mBEEF gives MgBeSnPbP₄ in I-4 a mean atomic volume of 23 Å³ per atom.

DFT-PBEsol gives Se substituting for O (next to 3 Nb) in R-Nb2O5 in C2/m (1 in 30) an energy of substitution of 4.9 eV.

DFT-r2SCAN predicts that a neutral missing silicon atom (v_Si) in PtSiSb in Pbca (periodic cell with 24 atoms) has an average nearest-neighbor outward relaxation at the defect site of 0.011 Å and a maximum host-atom displacement Δr_max of 0.452 Å.

DFT-PBEsol predicts that Ni5S5O3 in Cm (remark: doubtful: the cell and its end members may not have kept one structure) has an energy of mixing ΔE_mix (reference states: Ni₅O₈ and Ni₅S₈, both in space group C2/m) of 84.36 meV/atom.

AM05 predicts that sulfur substituting for oxygen (S_O) (next to 4 Al) in CaTi2O4-type MgAl₂O₄ (x_S = 4.17%) has a calculated largest eigenvalue gap in the neighborhood of the Fermi level of 4.517 eV and a calculated HOMO-LUMO energy gap ΔEHL of 4.517 eV.

DFT-PBEsol predicts that U₂RuC₂ in I4/mmm has a formation enthalpy of -0.2 eV/atom.

DFT-PBEsol predicts that Be₂SnSiP₄ in I-4 has a C13 of 58.10 GPa, a C33 of 143.9 GPa, a C44 of 71.22 GPa, a Poisson's ratio (Hill) of 0.225, a longitudinal sound velocity vl (polycrystalline) of 7.031 km s⁻¹ and a speed of sound (shear waves, polycrystal) of 4.187 km s⁻¹.

PET-OMat-S+D3(BJ) (machine-learned potential) gives Sb₂Se₃ in C2/m a bulk modulus of 41 GPa. In experiments on Sb2Se3 (Pnma), the bulk modulus is 30 GPa (powder, pressure-volume equation of state).

DFT-r2SCAN predicts that nitrogen substituting for oxygen (N_O) in Ti₆CO₂ in P-31m (substitution level 1/6) has an energy of substitution of 1.8 eV.

DFT-PBEsol gives the (11-20) facet of CaZnPH in P6₃mc (7.9-Å-thick slab) an electron affinity (EA) of 2.8 eV.

DFT-r2SCAN gives the (100) facet of YMn₂PN in Cmcm (7.1-Å-thick slab) a surface energy of 1.7 J/m^2.

rev-vdW-DF2 gives Cl substituting for S (site 2 of 2) in Hf5S4Se6 in P-1 (1 in 8) a calculated largest eigenvalue gap in the neighborhood of the Fermi level of 0.545 eV and a calculated HOMO-LUMO energy gap ΔEHL of 0.000 eV. Measurements on undoped HfS0.8Se1.2 (alloy, CdI2-type layered hexagonal, P-3m1) find a band gap of 1.54 eV (300 K, optical absorption).

DFT-PBEsol gives cadmium substituting for thallium (Cd_Tl) in KTl₂TaSe₄ in I-42m (x_Cd = 25%) (remark: doubtful) a net spin magnetisation per cell of 0.331 μ_B and a largest atomic spin magnetic moment of 0.092 μ_B.

PBEsol+D3(BJ) predicts that the (001) facet of CaMgS₂ in Cmcm (8.2-Å-thick slab) has a calculated Eg^dir of 3.125 eV.

rSCAN predicts that Cs₂AgCuBr₅Cl in I4mm (remark: doubtful: it includes the strain energy of another functional's geometry) has an energy of mixing ΔE_mix (reference states: Cs₂AgCuBr₆ and Cs₂AgCuCl₆, both in space group I4/mmm) of 2.045 meV/atom.

DFT-r2SCAN predicts that arsenic substituting for manganese (As_Mn) in MnGa₄ in R-3m (substitution level 1/6) has an average DOS within approximately ±0.4 eV of the Fermi level of 0.330 states/eV per atom, a DOS spin polarization near EF of 2.97 %, a net spin magnetisation per cell of 2.55 μ_B and a largest atomic spin magnetic moment of 2.858 μ_B.

r²SCAN+D3(BJ) gives BiI₂Br in P1 an effective mass of electrons of 0.66 m_0.

MACE-MPA-0 (machine-learned potential) gives a neutral missing magnesium atom (v_Mg) (10-fold site) in Ba₂Mg₁₇ in R-3m (barium-rich, 38 atoms/cell) a defect formation enthalpy ΔHf of 0.7 eV.

DFT-PBEsol gives Ca₂MgS₃ in P-3m1 a mean atomic volume of 21 Å³ per atom.

DFT-HSE06 gives the (11-20) facet of Ga₃AlP₂Sb₂ in P3m1 (6.1-Å-thick slab) a valence band maximum below the vacuum level of 5.5 eV.

MACE-MPA-0 (machine-learned potential) predicts that the (100) facet of Ti₂Pd₂Ag in P4/mbm (7.4-Å-thick slab) has a surface energy of 1.7 J/m^2.

DFT-PBEsol gives the (100) facet of Cd₂HgTe₃ in Pmn2₁ (9.2-Å-thick slab) an electron affinity (EA) of 4.0 eV.

r²SCAN+D3(BJ) gives P substituting for C (next to 3 Hf and 3 W) in Hf2WTiC4 in R3m (1 in 16) an average DOS within approximately ±0.4 eV of the Fermi level of 0.175 states/eV per atom.

DFT-PBEsol predicts that Mg₂SiO₄ in Fddd has a calculated E_gap of 4.1 eV. Experimentally, Mg2SiO4 (forsterite, Pnma) has a band gap of 7.8 eV.

HISS predicts that the (11-20) facet of Ti₂RhN in R-3m (4.4-Å-thick slab) has an average DOS within approximately ±0.2 eV of the Fermi level of 0.660 states/eV per atom.

DFT-r2SCAN predicts that Sn₅Se₇ in C2/m (remark: doubtful) has an average DOS within approximately ±0.4 eV of the Fermi level of 0.230 states/eV per atom.

PET-MAD-S 1.6 (machine-learned potential) gives the (110) facet of RuWO₅ in Amm2 (5.4-Å-thick slab) a surface energy of 0.6 J/m^2.

DFT-PBEsol gives Cs₂NaLi₂Br₅ in C2/m a formation enthalpy of -1.8 eV/atom.

DFT-r2SCAN predicts that the (11-20) surface of CaZnGe in P63/mmc (4.2 Å film) has an electron affinity (EA) of 3.2 eV.

SevenNet-0 (machine-learned potential) predicts that a neutral missing calcium atom (v_Ca) (14-fold site) in Ca₃Pd₂Sn₃ in P-1 (32-atom supercell, referenced to the pure elements) has a defect formation enthalpy ΔHf of 1.9 eV.

DFT-PBEsol gives Pr₂Ni₂O₃N in Fmmm a mean atomic volume of 12 Å³ per atom.

HISS gives a neutral missing silver atom (v_Ag) in Au₄Ag₄Sn in I4/mmm (periodic cell with 27 atoms) an average DOS within approximately ±0.4 eV of the Fermi level of 0.228 states/eV per atom.